Simulation summary

formula & space group & method & heat of formation [eV/atom] & observed \\
\hline
ZnTe & - & B3LYP & -0.67 & formation enthalpy = -120 kJ/mol, or -0.624 eV/atom (zincblende (B3), 298 K) \\
hemimorphite (Zn$_4$Si$_2$O$_7$(OH)$_2$·H$_2$O) & - & BEEF-vdW & -1.72 & formation enthalpy = -3865 kJ/mol for Zn4Si2H4O10 (298.15 K, melt solution calorimetry) \\
LiF & - & r2SCAN0 & -3.25 & formation enthalpy = -3.197 eV/atom (298 K, NIST-JANAF thermochemical tables) \\
ScCo2 & Fd-3m & HSE06+D3 & -0.23 & formation enthalpy = -97.49 kJ/mol (powder, direct synthesis calorimetry) \\
rutile NiF2 & P42/mnm & optB88-vdW & -1.89 & formation enthalpy = -157.2 kcal/mol, or -2.272 eV/atom (298 K) \\
Ag7PbP3S12 & P21/c & r2SCAN, corrected for spin-orbit coupling & -0.30 & - \\
LaOBr & P4/nmm, #129 & BEEF-vdW & -3.04 & - \\
CeRu2Si2 & I4/mmm & HSEsol & -1.09 & - \\
B1 MnO & - & optB88-vdW & -1.50 & formation enthalpy = -385 kJ/mol (298 K) \\
Mn$_2$SrAs$_2$ & P$\bar{3}$m1, #164 & AM05 & -0.48 & - \\
MoF$_5$ & C2/m, #12 & r²SCAN & -2.70 & formation enthalpy = -1385 kJ/mol \\
cotunnite-type SnCl$_2$ & Pnma, #62 & r²SCAN & -1.14 & formation enthalpy = -325 kJ/mol, or -1.12 eV/atom (298 K) \\
α-NiS & P6$_3$/mmc, #194 & rVV10 & -0.28 & formation enthalpy = -92.8 kJ/mol (NiAs type, 298 K) \\
Bi$_2$Ca & Cmcm, #63 & r2SCAN0 & -0.63 & - \\
SnGa$_4$Se$_7$ & Pc, #7 & rVV10 & -0.54 & - \\
A15 Mo$_3$Si & Pm$\bar{3}$n, #223 & optB86b-vdW & -0.31 & formation enthalpy = -125 kJ/mol (give or take 0.016, at 298 K, by combustion calorimetry) \\